{"formula": "iridarsenite (IrAs2)", "sg": "P2_1/c", "xc": "r2SCANh", "calculated Eg (direct) [eV]": 1.66}
{"formula": "Ag5SbS4", "sg": "Cmc2_1", "case": "at the r²SCAN equilibrium geometry", "xc": "r2SCAN0", "calculated Eg (direct) [eV]": 2.51, "measured": "band gap = 1.6 eV (stephanite)"}
{"formula": "trigonal Te", "sg": "P3121", "xc": "HSE06", "calculated Eg (direct) [eV]": 1.10, "measured": "band gap = 0.34 eV (300 K)"}
{"formula": "monoclinic NiP2", "case": "at the r²SCAN equilibrium geometry", "xc": "GLLB-SC", "calculated Eg (direct) [eV]": 1.19, "measured": "band gap = 0.5 eV (monoclinic, polycrystal, thermal gap extrapolated to 0 K, resistivity vs temperature)"}
{"formula": "PbCu2O2 (lead copper oxide)", "sg": "C2/c", "case": "at the r²SCAN equilibrium geometry", "xc": "an optimally tuned hybrid with spin-orbit coupling", "calculated Eg (direct) [eV]": 1.84, "measured": "band gap = 1.7 eV (powder, optical measurement)"}
{"formula": "tetragonal BiOI", "sg": "P4/nmm", "case": "structure from r2SCAN with the rVV10 vdW correction", "xc": "DD-r2SCANH with spin-orbit coupling", "calculated Eg (direct) [eV]": 2.29, "measured": "smallest direct gap = 1.94 eV (298 K, optical absorption)"}
{"formula": "marcasite-type RuP2", "sg": "Pnnm", "xc": "PBE+D3", "calculated Eg (direct) [eV]": 0.99}
{"formula": "Ag2Nb(S2)(P2S6)", "sg": "Pnma", "xc": "MS2", "calculated Eg (direct) [eV]": 2.03}